Fe$_{7}$CoPtNi$_{5}$ [P4mm]; PET-OMat-S (machine-learned potential) (remark: without LO-TO splitting); highest Γ-point phonon frequency 279 1/cm
AgLi [Pm-3m], using the AgMg cell parameters; PBE (remark: without LO-TO splitting); highest Γ-point phonon frequency 250 1/cm
hafnium niobium oxide HfNbO₄ [I4̄m2]; PBEsol (remark: without LO-TO splitting); highest Γ-point phonon frequency 624 1/cm
MoReS$_{4}$, 2D form, in-plane strain: +0.8%, biaxial; CHGNet 0.3.0 (machine-learned potential) (remark: without LO-TO splitting); highest Γ-point phonon frequency 435 1/cm
LiCoOSe [R3m], at 1.5 GPa; PBEsol (remark: without LO-TO splitting); highest Γ-point phonon frequency 407 1/cm
indium antimonide; PET-MAD-S 1.6 (machine-learned potential) (remark: without LO-TO splitting); highest Γ-point phonon frequency 175 1/cm; vs lab value: highest zone-centre phonon = 184.8 cm⁻¹
bismuth antimonate [Cmmm], 8 GPa; PBE (remark: without LO-TO splitting); highest Γ-point phonon frequency 705 1/cm; vs lab value: BiSbO4 (C2/c) at ambient pressure: highest zone-centre phonon = 783 cm⁻¹ (powder, Raman)
WMoO$_{6}$ [P4mm], 3 GPa; SevenNet-0 (machine-learned potential) (remark: without LO-TO splitting); highest Γ-point phonon frequency 941 1/cm
HgCdSTe [P-4m2]; PBE+D3(BJ) (remark: without LO-TO splitting); highest Γ-point phonon frequency 246 1/cm
B2 nickel monoaluminide [Pm-3m], (111) in-plane biaxial strain of -0.8%; PBEsol (remark: without LO-TO splitting); highest Γ-point phonon frequency 316 1/cm
WRh [P4/mmm]; PBE (remark: without LO-TO splitting); highest Γ-point phonon frequency 176 1/cm
15R-silicon carbide [R3m], (0001) in-plane biaxial strain of -0.5%; PBEsol (remark: without LO-TO splitting); highest Γ-point phonon frequency 928 1/cm; vs lab value: unstrained SiC (15R, R3m): highest zone-centre phonon = 965 cm⁻¹ (Raman)
Sn$_{2}$GeSiO$_{8}$ [Cmmm]; SevenNet-l3i5+D3(BJ) (machine-learned potential) (remark: without LO-TO splitting); highest Γ-point phonon frequency 792 1/cm
SnCSi$_{14}$ [P-42m]; GFN1-xTB (tight binding) (remark: without LO-TO splitting); highest Γ-point phonon frequency 512 1/cm
CsKMgSe$_{2}$ [P-4m2]; PBEsol (remark: without LO-TO splitting); highest Γ-point phonon frequency 250 1/cm
SrCaBi [I4/mmm]; PBE (remark: without LO-TO splitting); highest Γ-point phonon frequency 162 1/cm